First-principles data

## Ca2 O6 Si1 Zr1 in P4/mmm, superlattice, 2/2 stacking
AM05 results
volume: 12 Å³/atom

## Ge1 Hf1 O4 in I41/amd
PBEsol results
volume: 11 Å³/atom
expt.: Ge1 Hf1 O4 (I41/a): volume = 10.34 Å³/atom (diffraction)